zinc-blende boron phosphide, under biaxial strain of +2.4% in the (001) plane by GGA-PBE → volume 12.2 Å³/atom [experimental value: unstrained BP (F-43m): volume = 11.77 Å³/atom (diffraction)]
hexagonal lanthana by MS2 → lowest optical phonon at the zone centre (negative if imaginary) 101.5 cm⁻¹
AlN (aluminum nitride), under biaxial strain of -1.6% in the (10-10) plane by GGA-PBE → static dielectric constant 8.6 [experimental value: unstrained AlN (wurtzite, P63mc): static permittivity = 9.14]
RuCoSn2 in #4, under biaxial strain of -1% in the (010) plane by GGA-PBE → magnetic moment 0.26 μB/atom
ScTaSbP in P-6m2, +1.2% uniaxial strain along [1-100] by GGA-PBEsol → mean transverse strain -0.414 %
Ta2O5 in Pmmn by HSE06@PBE → computed smallest direct gap 4.546 eV [experimental value: Ta2O5 (Amm2): band gap = 4.0 eV (powder, diffuse reflectance)]
ordered Sn0.2Si0.8C in #156 by GGA-PBE → volume 11.6 Å³/atom
GaSe (gallium(II) selenide), free-standing 2D crystal by DFT-LDA → ionization potential 6.04 eV
4H-silicon carbide, at 3 GPa by GFN1-xTB (tight binding) → volume 11.1 Å³/atom [experimental value: SiC (R3m) at ambient pressure: volume = 10.34 Å³/atom (diffraction)]
In2NAs in #31, +3.6% (001) biaxial strain, out-of-plane dimension fixed by GGA-PBE (remark: without LO-TO splitting) → highest zone-center phonon 426 cm-1
In2AlN3 in #36, under biaxial strain of +2% in the (001) plane by GGA-PBE → volume 14.4 Å³/atom
ordered MnZr0.5Ti0.5O3 in #146 by rigid-ion Morse (force field) (remark: not the ground state) → bulk modulus 139 GPa